Simulation summary

- PdTeSe (#164), (2+2) SL: rVV10 mean atomic volume 24 Å³/atom
- Pt₄Ta₂Zr₂SiGe₃ (#1), (2+2) SL: PET-OMAD-S (machine-learned potential) mean atomic volume 16 Å³/atom
- KLaF₄ (#123): PBEsol mean atomic volume 17 Å³/atom
- AuAg₂ (#164): PBEsol mean atomic volume 17 Å³/atom
- ordered Pd₂Te₀.₅S₀.₅ (#164), (2+2) SL: r²SCAN mean atomic volume 18 Å³/atom
- Ag₄Y₂AlLa (#129), (2+2) SL: PBEsol mean atomic volume 22 Å³/atom
- chalcopyrite AgGaS2 (I-42d): PET-MAD-S 1.6 (machine-learned potential) mean atomic volume 22 Å³/atom [lab value: volume 21.30 Å³/atom (diffraction)]
- B2 RuV: PBEsol mean atomic volume 13 Å³/atom [lab value: volume 13.50 Å³/atom (diffraction)]
- Zr2B (R-3m): r²SCAN mean atomic volume 17 Å³/atom
- PdPtB (P2/m), 2 + 2 superlattice: MACE-MPA-0 (machine-learned potential) (remark: doubtful: it relaxed to a cell whose proportions differ from the given one's by over 8%) mean atomic volume 13 Å³/atom
- Ba₂CPNBr₂ (#8): MS2 mean atomic volume 31 Å³/atom
- Cu₂LuGdSi₂ (#164), (1+1) SL: MACE-MPA-0 (machine-learned potential) mean atomic volume 18 Å³/atom
- ordered MnAl₀.₅In₀.₅ (#123): r²SCAN (remark: doubtful) mean atomic volume 16 Å³/atom
- B₂AsP (#115), (4+4) SL: GFN1-xTB (tight binding) mean atomic volume 13 Å³/atom
- NiMnPdCo (#156), (3+3) SL: PBEsol (remark: doubtful) mean atomic volume 12 Å³/atom
- scheelite-type MoSrO₄: PET-OMAD-S+D3(BJ) (machine-learned potential) mean atomic volume 14 Å³/atom [lab value: volume 14.55 Å³/atom (diffraction)]